{"formula": "Ga1 Sb1 Se2 Te1", "sg": "R3m", "case": "two-dimensional structure, 1 monolayer", "xc": "revPBE+D3(BJ)", "remark": "doubtful", "IP [eV]": 4.3}
{"formula": "ordered In₀.₅Ga₀.₅As₀.₅Sb₀.₅(100) surface", "sg": "Pmm2", "case": "thickness t = 6.6 Å", "xc": "LDA", "IP [eV]": 4.8}
{"formula": "ZnSiO₃ (zinc metasilicate)", "sg": "C2/m", "case": "(001) face, thickness t = 22.1 Å", "xc": "PBEsol", "IP [eV]": 7.7}
{"formula": "alpha-germanium monosulfide", "case": "two-dimensional structure, 2 monolayers", "experimental value": "GeS (orthorhombic (GeS-type, Pnma)): ionisation energy = 5.7 eV (photoemission)", "xc": "r²SCAN+rVV10", "IP [eV]": 5.1}